1. Ba5V3O13 (space group P63/m, #176): r2SCAN meta-GGA incompressibility 64 GPa
2. ordered Sc1.5In0.5N (space group P63/mmc, #194): r2SCAN meta-GGA λ⟨ω²⟩ (r2SCAN, with any SOC correction) 358 meV², ωln 24.1 meV
3. NaAlTe2 (space group I4/mcm, #140): DD-r²SCANH with spin-orbit coupling minimum direct energy gap less the fundamental gap with the dielectric-dependent hybrid DD-r²SCANH 0.11 eV
4. pyrochlore bismuth stannate: HSE06 hybrid DFT cell volume per atom 13.5 Å3/atom
5. sodium orthogermanate (Na4GeO4) (space group P-1, #2): r2SCAN meta-GGA r2SCAN Boltzmann-transport lattice thermal conductivity κl along the best-conducting direction at 300 K 3.73 W/mK
6. Mg3Ag7Ga2 (space group I4/mmm): r2SCAN meta-GGA shear modulus μ 26 GPa, E 70 GPa
7. Rb2NaBiF6 (space group Fm-3m, #225): r2SCAN meta-GGA cell volume per atom 18.1 Å3/atom [experiment: volume 18.24 Å³/atom (diffraction)]
8. SrP (space group P-62m, #189): strained cells' levels (r²SCAN, without spin-orbit coupling) electron deformation potential 3.8 eV
9. As16S17 (space group P1, #1), wavelength: 355, thickness: 2000, diameter: 50, bias: 3, gap: HSE06, bands: semilocal: a photodiode's simulation (drift-diffusion, with HSE06's gap and AMSET on r²SCAN's bands) QE at 355 nm 100 %
10. Y4MnSe7 (space group Cm): HSE06 hybrid DFT calculated direct gap Eg^dir 1.81 eV
11. Mg4Nb6O19 (space group I23, #197): the Bethe-Salpeter equation (on r²SCAN's bands, from G0W0's gap) calculated optical gap (first bright exciton, based on the G₀W₀ band gap) 3.56 eV
12. L12 zirconium trialuminide (space group Pm-3m, #221): r²SCAN, with independent particles 193 nm k value of the film 2.85, real part of the film's complex refractive index at 193 nm 1.15, thickness for OD 3 at 193 nm 39 nm